Calculated properties

| crystal | space group | case | theory | remark | result | experiment |
|---|---|---|---|---|---|---|
| AlB2P2As | I-4m2 | +2% biaxial strain in the (001) plane, other dimensions held | SevenNet-l3i5 (machine-learned potential) | - | total energy per atom referenced to zero strain 10.34 meV per atom; average in-plane normal stress (+ tensile, − compressive) 5.265 GPa | - |
| tetragonal Ag1 Li1 O4 Sr2 | No. 123 | uniaxial [001] strain of -3% | AM05 | without LO-TO splitting | maximum zone-center phonon frequency (no LO-TO splitting) 564 cm⁻¹ | - |
| Ta2WMoP4 | P-6m2 | - | GGA-PBEsol | - | intrinsic resistivity at 300 K 15.1 μΩ·cm | - |
| trigonal Cd2 S3 Te1 Zn2 | No. 156 | - | MACE-MPA-0 (machine-learned potential) | without LO-TO splitting | maximum zone-center phonon frequency (no LO-TO splitting) 302 cm⁻¹ | - |
| tetragonal Bi1 La1 Zr1 | No. 129 | - | HSEsol | - | volume 28.4 Å³ per atom | - |
| monoclinic Cl2 I1 Na1 | No. 15 | - | r²SCAN | - | enthalpy of formation -1.18 eV atom⁻¹ | - |
| hexagonal As1 N2 P1 V4 | No. 187 | - | TM | - | electronic DOS in a window of about ±0.2 eV centered on the Fermi energy 0.681 states/eV per atom | - |
| K2NaH2F | Cm | -2.4% biaxial strain in the (001) plane | PET-MAD-S 1.6 (machine-learned potential) | - | volume 17.7 Å³ per atom | - |
| monoclinic S2 Sn5 Te3 | No. 8 | under biaxial strain of -1% in the (001) plane | GGA-PBEsol | - | total energy per atom referenced to zero strain 1.249 meV per atom; average in-plane normal stress (+ tensile, − compressive) -0.756 GPa | - |
| orthorhombic Ge3 Hf1 O8 | No. 65 | - | PET-OMat-S (machine-learned potential) | - | κ<sub>l</sub>,avg (300 K) 11.77 W m⁻¹ K⁻¹; average lattice thermal conductivity of the isotopically pure crystal at 300 K 11.95 W m⁻¹ K⁻¹ | - |
| rhombohedral Al3 Co1 Ti2 | No. 166 | 4 GPa | r²SCAN | without LO-TO splitting | maximum zone-center phonon frequency (no LO-TO splitting) 572 cm⁻¹ | - |
| Al2S3 | R-3 | - | GGA-PBEsol | - | E − E(I41md) -55.48 meV per atom | - |
| Zr4CuGa | I422 | - | HSE06 | - | volume 19.7 Å³ per atom | - |
| BeZnS2 | Pmn21 | - | GGA-PBEsol | doubtful | direction-averaged hole mass m<sub>h</sub> (harmonic mean) 0.711 m_e | - |
| trigonal As2 In4 N1 Sb1 | No. 156 | - | r²SCAN | - | volume 26.5 Å³ per atom | - |
| monoclinic As1 B3 Bi3 Ga1 | No. 8 | - | GGA-PBEsol | - | compression modulus 77 GPa | - |
| rhombohedral Mo3 Se8 Sn1 | No. 148 | - | v2-sregTM | - | magnetic moment per atom 0.36 μB per atom | - |
| monoclinic Mg2 S1 Se3 | No. 6 | - | r²SCAN | - | enthalpy of formation -0.90 eV atom⁻¹ | - |
| CdHg2Zn2S5 | Imm2 | - | GGA-PBEsol | - | volume 22.6 Å³ per atom | - |
| tetragonal lanthanum copper oxytelluride | No. 129 | - | WC | - | calculated direct gap E<sub>g</sub>,dir 1.186 eV | band gap 2.31 eV (293 K, optical absorption edge) |
| orthorhombic Pb4 S3 Se1 Sn1 Te1 | No. 44 | - | HSE06 | - | electron effective mass 0.16 m_e | - |
| Rb2MnF5Br | I4mm | - | PBEsol+SOC | - | magnetic moment per atom 0.33 μB per atom | - |
| orthorhombic As2 Ga3 In1 Sb2 | No. 25 | - | LDA | - | electronic DOS in a window of about ±0.4 eV centered on the Fermi energy 0.050 states/eV per atom; mixing enthalpy with respect to Pmm2 InGa<sub>3</sub>As<sub>4</sub> and Pmm2 InGa<sub>3</sub>Sb<sub>4</sub> 25.99 meV per atom | - |
| rhombohedral B4 Ga3 P7 | No. 160 | - | r²SCAN | - | direction-averaged hole mass m<sub>h</sub> (harmonic mean) 0.297 m_e | - |
| MgLaNS | R3m | - | WC | doubtful: it includes the strain energy of another functional's geometry | enthalpy of formation -1.58 eV atom⁻¹ | - |
| hexagonal Ge1 Si1 | No. 186 | under biaxial strain of +0.5% in the (10-10) plane | LMBJ | - | calculated E<sub>g</sub> 1.01 eV | Si0.5Ge0.5 (alloy, amorphous): optical gap 1.43 eV (film, hydrogenated a-Si,Ge:H, about 50 at.% Ge, magnetron sputtered, Tauc plot) |
| hexagonal La2 P2 Pt1 Rh1 | No. 187 | - | GGA-PBEsol | - | basal-plane ρ<sub>e</sub>-ph at 300 K 23.97 μΩ·cm; phonon contribution to the c-axis resistivity at 300 K 554.6 μΩ·cm; electron-phonon coupling constant λ 0.339; electron mean free path (EMFP) at 300 K 7.584 nm | - |
| trigonal thallium aluminum molybdate | No. 164 | same cell size and shape as CsAlMo<sub>2</sub>O<sub>8</sub> | LC-ωPBE | - | calculated E<sub>g</sub> 11.18 eV | - |
| tetragonal Br1 Cs2 I1 K2 O1 | No. 107 | - | GGA-PBEsol | - | volume 37.0 Å³ per atom | - |
| vanadium aluminium carbide MAX phase | - | under biaxial strain of -0.5% in the (10-10) plane | r2SCAN+D3(BJ)-ATM | - | volume 11.6 Å³ per atom | - |
| CsCl-type rhodium aluminide | - | under biaxial strain of -2% in the (111) plane | GGA-PBEsol | - | electronic DOS in a window of about ±0.2 eV centered on the Fermi energy 0.272 states/eV per atom; avg. Fermi velocity v<sub>F</sub> 5.654 10⁵ m/s; total energy per atom referenced to zero strain 14.05 meV per atom; average in-plane normal stress (+ tensile, − compressive) -8.762 GPa | - |
| BaRu2O6 | P-31m | - | GGA-PBEsol | - | enthalpy of formation -1.52 eV atom⁻¹ | - |